Simulation summary

At the DFT-r2SCAN level, Pt5Cd [P4/mmm] shows a density of states N(E) averaged over approximately EF ± 0.2 eV of 1.199 states/eV per atom.

At the DFT (LDA) level, Mg3Cd3Se2Te4 [P3m1] shows an E_form of -0.68 eV atom⁻¹.

According to LAK, TaCu3 [P63/mmc] has a density of states N(E) averaged over approximately EF ± 0.2 eV of 0.771 states/eV per atom.

At the DFT-r2SCAN level, CsRbZn2Bi2 [P4mm] shows a volume per atom of 34.9 A^3/atom.

At the TASK level, ScInN2 [Pmn21] shows an electron effective mass m* of 0.38 mₑ.

According to DFT-r2SCAN, CmCo2 [Fd-3m] (using the crystal lattice of CmPt2) has a density of states N(E) averaged over approximately EF ± 0.2 eV of 1.505 states/eV per atom, a near-EF spin polarization of -57.45 % and a max. atomic spin moment ms of 6.618 Bohr magnetons.

At the PET-OMAD-S+D3(BJ) (machine-learned potential) level, YSc2In2N5 [Cm] shows an E_form of -1.24 eV atom⁻¹.

According to SevenNet-0 (machine-learned potential), Ba4MgAl [P4/mmm] has an E_form of -0.09 eV atom⁻¹.

At the DFT-HSE06 level, MgZnIn [F-43m] shows a volume per atom of 22.2 A^3/atom.

According to DFT-r2SCAN, CsRb2Mg3H9 [R3m] has a hole eff. mass (directional harmonic avg.) of 1.084 mₑ, a maximum phonon frequency at Γ (simulation cell) of 1298 cm⁻¹ and an alloy formation enthalpy from the R-3m parent compounds CsMgH3 and RbMgH3 of 2.205 meV per atom.

At the DFT-HSE06 level, BaSc2O2 [I4/mmm] shows a theoretical Eg of 0.00 eV.

According to DFT-HSE06, lead metavanadate (PbV2O6) [C2/m] has a volume per atom of 16.5 A^3/atom.

According to DFT-r2SCAN, ZnCd4S2Se3 [R3m] (-1% biaxial strain in the (0001) plane) has a lowest zone-center optical phonon frequency (negative if imaginary) of 24.48 cm⁻¹.

According to DFT-HSE06, LaTaGe [P4/nmm] has an E_form of -0.62 eV atom⁻¹.

At the DFT-PBEsol level, Zr2MoRh [P4/mmm] (fixed Zr2MoAg cell) shows a phonon contribution to the basal-plane electrical resistivity at 300 K of 32.33 μΩ cm, a c-axis electron-phonon resistivity at 300 K of 34.21 μΩ cm, a dimensionless electron–phonon coupling λel-ph of 0.592 and an electronic MFP λe (T = 300 K) of 4.330 nm.

According to DFT-PBEsol, LaFeMnSi2 [I-4m2] (remark: without LO-TO splitting) has a highest phonon wavenumber at q = 0 (without LO–TO splitting) of 405 cm⁻¹.

At the PET-MAD-S 1.6 (machine-learned potential) level, stannite-type copper zinc germanium selenide (uniaxial strain ∥ [100]: -2.4%) shows a volume per atom of 21.7 A^3/atom. When unstrained Cu2ZnGeSe4 (I-42m) is measured, the volume is 21.73 Å³/atom (diffraction).

At the DFT-HSE06 level, TiPtNi2 [P4/mmm] shows a theoretical Eg of 0.00 eV.

At the MACE-MPA-0 (machine-learned potential) level, ordered Mg0.6Zn0.4O [R-3m] (remark: without LO-TO splitting) shows a highest phonon wavenumber at q = 0 (without LO–TO splitting) of 565 cm⁻¹.

At the DFT-HSE06 level, LaCaNi4In2 [P-6m2] (remark: without LO-TO splitting) shows a highest phonon wavenumber at q = 0 (without LO–TO splitting) of 217 cm⁻¹.

According to r2SCAN+D3(BJ), MgCd2HgTe4 [Amm2] has an electron effective mass m* of 0.08 mₑ.

According to rev-vdW-DF2, La4Ag3Zn [P4/mmm] (at a pressure of 8 GPa) has a density of states N(E) averaged over approximately EF ± 0.2 eV of 0.996 states/eV per atom.

According to DFT-PBEsol, EuGe2-type barium disilicide (-1.5% biaxial strain parallel to (10-10)) has a lowest zone-center optical phonon frequency (negative if imaginary) of 147.6 cm⁻¹.

According to rVV10, Ge2Bi2S5 [P-3m1] has a modulus of rigidity (Hill average) of 27.24 GPa, a Young's modulus (Voigt–Reuss–Hill average) of 67.66 GPa, a c11 of 99.50 GPa, a c12 of 26.94 GPa and a c13 of 25.55 GPa.

At the PET-MAD-S 1.6 (machine-learned potential) level, Fr2AsOCl4F [I4mm] (-1.6% uniaxial strain along [001]) (remark: without LO-TO splitting) shows a highest phonon wavenumber at q = 0 (without LO–TO splitting) of 825 cm⁻¹.

According to PBEsol+DMFT, Li2PdF3Cl [Amm2] has a largest local d moment surviving at long times in the paramagnet of 0.550 Bohr magnetons and a largest instantaneous d-shell magnetic moment of 0.952 Bohr magnetons.

At the DFT-r2SCAN level, Pt5Au [P4/mmm] shows a volume per atom of 15.6 A^3/atom.

According to rVV10, Al4Se3SCl4 [P1] (remark: doubtful) has an electron effective mass m* of 0.44 mₑ.

According to r2SCAN+rVV10, iron tetrafluoride (FeF4) [Cmmm] (remark: not the ground state) has a c-axis lattice parameter of 3.003 Å, a D_calc of 3.636 g/cm^3, a mean nearest-neighbour distance of 1.795 Å, a d_min(F–first shell) of 1.703 Å and a largest F–ligand distance in the first coordination shell of 1.933 Å.

At the Stillinger-Weber (force field) level, ordered Hg0.5Zn0.5S [Pmn21] shows a modulus of rigidity (Hill average) of 22.98 GPa, a Young's modulus (Voigt–Reuss–Hill average) of 62.49 GPa, a Poisson's ratio from the Hill-averaged bulk and shear moduli of 0.359, a longitudinal wave velocity of the polycrystalline aggregate of 4.131 km s⁻¹, an isotropic aggregate VS of 1.935 km s⁻¹ and a Debye temperature (elastic) of 230.3 K.

According to DFT-PBEsol, ZrV2O [Cmmm] has an a of 4.478 Å, a length of lattice vector b of 7.912 Å, a c-axis lattice parameter of 2.945 Å, a D_calc of 6.656 g/cm^3, a mean nearest-neighbour distance of 2.082 Å and an average distance d_avg from V to the 2 nearest atoms of 2.030 Å.

At the HSE06+D3 level, H5NBr2 [Imm2] (at a pressure of 6 GPa) shows a largest Br–ligand distance in the first coordination shell of 2.013 Å and a (V − V0)/V0 of -22.40 %.